Calculated properties

Compound & Space group & Case & Method & Remark & Result & lab value \\
\hline
BaPbSn2O6 & P4/mmm & -1% uniaxial strain along [100] & DFT (PBEsol) & - & c 8.223 Å; mass density 8.177 g/cm³; average nearest-neighbor distance 2.212 Å; shortest bond length from Sn to its first coordination sphere 2.033 Å; distance from Sn to its farthest first-shell neighbor 2.078 Å; mean lateral strain ε_lat 0.253 % & - \\
rhombohedral Au5Sb & No. 155 & -0.8% biaxial strain in the (0001) plane & DFT (PBEsol) & doubtful & c 14.18 Å; strain along the (0001) plane normal 1.161 % & - \\
trigonal MgCdZnO3 & No. 164 & +2% biaxial strain in the (11-20) plane & DFT (PBEsol) & - & c 15.71 Å; mass density 6.343 g/cm³; average nearest-neighbor distance 2.168 Å; shortest bond length from Zn to its first coordination sphere 2.136 Å; distance from Zn to its farthest first-shell neighbor 2.258 Å; strain along the (11-20) plane normal -1.646 % & - \\
hexagonal ordered SrBr1.5I0.5 & No. 187 & +0.75% biaxial strain in the (10-10) plane & DFT (LDA) & - & c 12.00 Å; mass density 3.278 g/cm³; average nearest-neighbor distance 2.950 Å; shortest bond length from Br to its first coordination sphere 2.885 Å; distance from Br to its farthest first-shell neighbor 2.969 Å; strain along the (10-10) plane normal -0.739 % & - \\
hexagonal Cs2Cd2Cl3Br3 & No. 187 & +2% biaxial strain in the (10-10) plane & DFT (PBE) & - & c 6.897 Å; mass density 3.853 g/cm³; average nearest-neighbor distance 2.951 Å; shortest bond length from Cl to its first coordination sphere 2.672 Å; distance from Cl to its farthest first-shell neighbor 2.683 Å; strain along the (10-10) plane normal -1.190 % & - \\
tetragonal Co2NiSi6 & No. 139 & -1% uniaxial strain along [100] & DFT (PBE) & - & c 16.24 Å; mass density 4.940 g/cm³; average nearest-neighbor distance 2.309 Å; shortest bond length from Si to its first coordination sphere 2.295 Å; distance from Si to its farthest first-shell neighbor 2.347 Å; mean lateral strain ε_lat 0.314 % & - \\
L10 PdZn & No. 123 & +1% uniaxial strain along [100] & DFT (PBEsol) & - & c 3.322 Å; mass density 10.35 g/cm³; average nearest-neighbor distance 2.628 Å; shortest bond length from Pd to its first coordination sphere 2.628 Å; distance from Pd to its farthest first-shell neighbor 2.895 Å; mean lateral strain ε_lat -0.348 % & unstrained PdZn (P4/mmm): a = 2.899, c = 3.346 Å (diffraction) \\
rhombohedral BaCeO2F2 & No. 160 & -1% biaxial strain in the (10-10) plane & DFT (PBE) & - & c 20.65 Å; mass density 5.715 g/cm³; average nearest-neighbor distance 2.343 Å; shortest bond length from O to its first coordination sphere 2.054 Å; distance from O to its farthest first-shell neighbor 2.942 Å; strain along the (10-10) plane normal 1.407 % & - \\